| Compound | Space group | Case | lab value | Functional | Remark | Highest zone-center phonon [cm-1] |
|---|---|---|---|---|---|---|
| hexagonal diamond Si | P63/mmc | - | highest zone-centre phonon = 516 cm⁻¹ (4-layer polytype, powder, Raman at room temperature) | PET-OMAD-S (machine-learned potential) | without LO-TO splitting | 500 |
| NbErC2 | R-3m | - | - | PET-OMat-S (machine-learned potential) | without LO-TO splitting | 646 |
| CsCl-type AgLi | - | +2% uniaxial strain along [110], other dimensions held | - | vdW-DF-C09 | without LO-TO splitting | 352 |
| RbGeBrI2 | Cm | +2.4% uniaxial strain along [001] | - | GGA-PBEsol | without LO-TO splitting | 172 |
| rock-salt indium mononitride | Fm-3m | - | InN (F-43m): highest zone-centre phonon = 457 cm⁻¹ (film, Raman scattering) | GGA-PBEsol | without LO-TO splitting | 274 |
| Ti2PbCaO6 | Imm2 | - | - | SevenNet-0 (machine-learned potential) | without LO-TO splitting | 772 |
| Ga2AlYN4 | Pm | - | - | GGA-PBE | without LO-TO splitting | 697 |
| ZnCdO2 | P3m1 | -3% uniaxial strain along [0001] | - | GGA-PBEsol | without LO-TO splitting | 546 |
| WHf3CN3 | P4mm | - | - | PET-OMAD-S (machine-learned potential) | without LO-TO splitting | 625 |
| YSc4N5 | I4/mmm | - | - | PET-OMAD-S (machine-learned potential) | without LO-TO splitting | 648 |
| half-Heusler TiNiSn | F-43m | +2.25% biaxial strain in the (001) plane | unstrained TiNiSn (F-43m): highest zone-centre phonon = 255 cm⁻¹ (Raman spectroscopy) | SCAN | without LO-TO splitting | 268 |
| gallium monotelluride (GaTe) | - | sheet, +2% biaxial strain in its plane | - | PET-MAD-S 1.6 (machine-learned potential) | without LO-TO splitting | 283 |
| Re2Ta | I4/mmm | - | - | GGA-PBE | without LO-TO splitting | 198 |
| Cd3SeTe2 | Imm2 | - | - | LDA | without LO-TO splitting | 196 |
| CdMgS2 | P3m1 | - | - | GGA-PBE | without LO-TO splitting | 316 |
| fluorite-type lanthanum dihydride | - | - | - | r²SCAN | without LO-TO splitting | 963 |
| Sn2GeSe6 | - | sheet, +3% biaxial strain in its plane | - | GGA-PBEsol | without LO-TO splitting | 261 |
| SiGe | P-6m2 | +0.8% uniaxial strain along [11-20] | Si0.5Ge0.5 (diamond-type random alloy, Fd-3m): highest zone-centre phonon = 490 cm⁻¹ (film, 300 K, Raman scattering) | GFN1-xTB (tight binding) | without LO-TO splitting | 432 |
| W3MoS8 | P-6m2 | +1% uniaxial strain along [1-100], other dimensions held | - | CHGNet 0.3.0+D3(BJ) (machine-learned potential) | without LO-TO splitting | 425 |
| AlGa2Sb3 | Imm2 | - | - | GGA-PBE | without LO-TO splitting | 303 |
| La4N2S3 | Pnnm | - | - | MACE-MPA-0+D3(BJ) (machine-learned potential) | doubtful: it relaxed to a cell whose proportions differ from the given one's by over 8%; without LO-TO splitting | 454 |
| Cu3Ag2Se4 | P-43m | - | - | SevenNet-l3i5 (machine-learned potential) | without LO-TO splitting | 241 |
| Ge2Bi2Te5 | Cm | - | - | PET-OMAD-S (machine-learned potential) | without LO-TO splitting | 160 |
| Cd2AsI | P3m1 | - | - | PET-OMAD-S+D3(BJ) (machine-learned potential) | without LO-TO splitting | 225 |
| HgCdTe2 | P-4m2 | +2% biaxial strain in the (100) plane | - | GGA-PBE | without LO-TO splitting | 132 |
| MoSeTe | - | sheet | - | LDA | without LO-TO splitting | 325 |
| AlGa3P4 | P-43m | +2.4% biaxial strain in the (001) plane | - | GGA-PBEsol | without LO-TO splitting | 417 |
| MoTi3Si4 | Pmmm | -2.25% biaxial strain in the (010) plane, other dimensions held | - | PET-OMat-S (machine-learned potential) | without LO-TO splitting | 446 |
| WSeTe | - | sheet, +0.75% uniaxial strain along a shortest lattice vector | - | CHGNet 0.3.0 (machine-learned potential) | without LO-TO splitting | 237 |
| Zr2CaSrO6 | P4/mmm | - | - | SevenNet-0 (machine-learned potential) | without LO-TO splitting | 793 |
| nickeline (NiAs) | P63/mmc | at 2.5 GPa | - | PET-MAD-S 1.6 (machine-learned potential) | without LO-TO splitting | 306 |
| SnHfSi2O8 | I-4m2 | - | - | GGA-PBE | without LO-TO splitting | 969 |